Compound	Symmetry	System	Theory	Remark	Computed band-gap energy [eV]	measured
GeSiO4	I41md	-	DD-r2SCANH with spin-orbit coupling	-	6.85	-
Rb3WO4F	P6_3mc	-	DD-r2SCANH with spin-orbit coupling	-	8.52	-
RaBeSe2	C2/m	-	HSE06	-	3.08	-
ilmenite TiSnO3	-	-	HSE06	-	1.92	band gap 1.82 eV (powder, diffuse reflectance)
TaSbO5	P-1	-	DD-r2SCANH with spin-orbit coupling	-	5.37	-
YTi2Si	Cmcm	-	r2SCAN	-	0.00	-
Rb2PtAs2	Cmcm	start: r²SCAN	GW (G0W0@r2SCAN)	-	1.13	-
Ba2NiP	Cmcm	-	r2SCAN	-	0.00	-
Zn5TeSe4	R3m	-	DD-r2SCANH with spin-orbit coupling	-	1.54	-
Zn3Te2Se	P3m1	-	HSE06	-	1.61	-
erbium orthovanadate (ErVO4)	I4_1/a	-	HSE06	4f levels left out	4.27	-
layered α-lithium aluminate	-	-	GW (G0W0@r2SCAN)	-	10.18	-
CaBe2Sb2	P-3m1	-	HSE06	-	0.75	-
Sc2CBr2	P-3m1	-	HSE06	-	1.48	-
orthorhombic CaZrO3	Pnma	-	HSE06	-	5.66	-
BiCdO2Br	I4mm	-	HSE06+D3	-	2.69	BiCdO2Br (alloy, I4/mmm): band gap 2.76 eV (nanostructure, diffuse reflectance)
Cs2Ag3Te2F	C2/m	-	r2SCAN+rVV10	-	0.77	-
KPt2B2H	P4/mmm	-	r2SCAN	-	0.00	-
Tl3BS3	R3m	-	r2SCAN+rVV10	-	1.15	-
BaHo2BeO5	P4/mbm	-	HSE06	4f levels left out	4.17	-
CuP3	I-42d	-	HSE06	-	1.05	-
BaCu2SeS	I4mm	-	HSE06	-	1.32	-
Zn4SiTe6	C222	-	an optimally tuned hybrid with spin-orbit coupling	-	1.85	-
Ga2AlAsSe3	Cm	-	HSE06	-	1.38	-
ilmenite-type lithium tantalate	-	-	DD-r2SCANH with spin-orbit coupling	-	7.25	LiTaO3 (R3c): band gap 4.6 eV
aluminum antimonate (AlSbO4)	R32	-	r2SCAN+rVV10	-	2.53	-
InAlI4	C2/m	-	HSE06+D3	-	1.83	-
TlYS2	R-3m	-	HSE06	-	2.05	-
LaTeCl	Pmmn	-	an optimally tuned hybrid with spin-orbit coupling	-	2.94	-
Bi2GeTe4	R-3m	-	r2SCAN	-	0.98	band gap 0.18 eV
magnesium oxide (MgO)	P6_3/mmc	-	HSE06	-	6.25	MgO (magnesia, Fm-3m): band gap 7.8 eV
boron thiophosphate (BPS4)	I222	-	r2SCAN+rVV10	-	2.24	BPS4 (alloy, Ibam): band gap 3.3 eV (UV-vis-NIR spectroscopy)